monoclinic W₂NbSi₆ in #12 by PBE -> closest atom–atom distance 2.641 angstrom
PdCd3 in Pm-3m, (111) surface, 7.2 Å film by PBEsol -> workfunction 4.42 eV
Sn, (111) slab, thickness: approx. 8 Å by PBEsol -> workfunction 3.72 eV
triclinic TeSe₅ in #1 by PBEsol -> a 4.093 angstrom, lattice constant b 6.643 angstrom, c lattice constant 6.661 angstrom
WO₂, (100) slab, thickness ≈ 10 Å, S substituted for the outermost O by PBE -> average nearest-neighbor distance 2.007 angstrom, geometric thickness (center to center of the outermost atoms) 11.00 angstrom, d_NN between a substituted site and the rest of the film 2.287 angstrom
trigonal AsSbCl₃I₃ in #143, 2D sheet, layer number N = 1 by PBE+D3(BJ) (remark: doubtful) -> ionization potential (IP) 6.80 eV
cubic Mo in #229, (001)-oriented surface, slab thickness = 9.5 Å by PBE -> density of states within about 0.2 eV of the Fermi energy 0.977 states/eV per atom
wurtzite InP in #186 by PBEsol+D3(BJ) (remark: doubtful: it includes the strain energy of another functional's geometry) -> formation enthalpy -0.13 eV/atom [experiment: InP (F-43m): formation enthalpy = -75 kJ/mol (298 K, thermochemical tables)]
monoclinic Al₂B₃N₅ in #8, neutral N monovacancy (site 5 of 5), vs. pure elements, 30 atoms/cell by r2SCAN+rVV10 (remark: doubtful: it includes the strain energy of another functional's geometry) -> defect formation enthalpy ΔH_f 6.64 eV
hexagonal GeC in #187, 2D sheet, thickness of 2 layers by rev-vdW-DF2 (remark: doubtful) -> electron affinity χ 3.13 eV
tetragonal MoWO₆ in #99, N on the O site (next to 1 W), 4.17% N-doped by PBE -> a 5.338 angstrom, c lattice constant 4.059 angstrom, avg. dopant–NN distance 1.805 angstrom, relative change in mean atomic volume 0.079 %
trigonal MoWSeS₃ in #156 by LDA (VWN) -> calculated bandgap energy 0.67 eV
SnSSe, neutral Se vacancy in a sheet, 36-atom cell, from the pure elements by PBE (remark: doubtful) -> defect formation enthalpy ΔH_f 1.51 eV
Sb2STe2 in C2/m, Bi substituting for Te (2-fold site), 12.5% Bi by SCAN -> density of states within about 0.4 eV of the Fermi energy 0.151 states/eV per atom
rh-In₂O₃, (0001)-oriented surface, slab thickness = 9.8 Å by rev-vdW-DF2 -> electron affinity χ 5.35 eV [experiment: In2O3 (Ia-3): electron affinity = 4.5 eV]
tetragonal CoMnHf₂ in #123 by PBEsol -> calculated bandgap energy 0.00 eV
trigonal SnSTe in #156, Ga on the Sn site (site 2 of 4), 25% Ga-doped by PBE+D3(BJ) -> density of states within about 0.4 eV of the Fermi energy 0.411 states/eV per atom
monoclinic TaAlO₄ in #15, (010)-oriented surface, slab thickness = 15.0 Å by revTPSS -> ionization potential (IP) 6.99 eV
orthorhombic AlNi₂Sb in #25 by PET-OMat-S (machine-learned potential) -> isotropic shear modulus μ (Hill approximation) 30.50 GPa, E_Hill 84.25 GPa, isotropic Poisson ratio (VRH) 0.381, speed of sound (longitudinal, polycrystalline) 4.625 km/s, aggregate shear-wave velocity V_S 2.026 km/s, Debye temperature from elastic constants 277.0 K
monoclinic As₂Se₃ in #14, 2D sheet, layer number N = 1 by PBE+D3(BJ) -> calculated smallest valence-to-conduction band gap at the same k-point 1.705 eV [experiment: bulk As2Se3 (phase not stated): smallest direct gap = 2.0 eV (single crystal, 300 K, optical absorption)]
monoclinic AlNi in #12, (100)-oriented surface, slab thickness = 5.3 Å by PBEsol -> surface energy σ 2.13 J m⁻²
hexagonal Ge₃Si₃N₈ in #174 by r2SCAN+D3(BJ) -> mean atomic volume 11.2 Å^3/atom
defect chalcopyrite Ga₂CdSe₄ in #82, neutral Cd monovacancy, +3% biaxial (001) strain, 35-atom supercell, elemental reference states by PBEsol -> defect formation enthalpy ΔH_f 3.19 eV
monoclinic MoNbTiSi₆ in #3, neutral Nb monovacancy, vs. pure elements, 36 atoms/cell by PBEsol -> defect formation enthalpy ΔH_f 3.88 eV
monoclinic GeSi₂N₄ in #11, (010)-oriented surface, slab thickness = 5.9 Å by PBE -> ionization potential (IP) 5.98 eV
monoclinic Sn₂Ga₂Ni₃ in #12, (001)-oriented surface, slab thickness = 9.8 Å by LDA -> calculated bandgap energy 0.00 eV
trigonal Al₃In₂ScN₆ in #157, (101̄0)-oriented surface, slab thickness = 14.8 Å by PBE (remark: doubtful: it includes the strain energy of another functional's geometry) -> surface energy σ 1.29 J m⁻²
rhombohedral Al₂Mg₃O₆ in #160, Sb on the Mg site (site 2 of 3), sublattice concentration 1/12 by PBEsol -> a 3.156 angstrom, c lattice constant 41.32 angstrom, mean distance between the dopant and its 4 nearest neighbours 2.199 angstrom, relative change in mean atomic volume 2.793 %
trigonal Sn₂GeS₃Se₃ in #157 by PET-MAD-S 1.6+D3(BJ) (machine-learned potential) -> bulk elastic modulus 36 GPa
rhombohedral SbBr₃ in #148, 2D sheet, thickness of 4 layers by PBE+D3(BJ) -> cleavage energy 0.19 J m⁻²
Hf5CN4 in Immm by PBEsol -> formation enthalpy -1.82 eV/atom
trigonal Al₂BAs₃ in #156 by PET-MAD-S 1.6 (machine-learned potential) -> mean atomic volume 19.8 Å^3/atom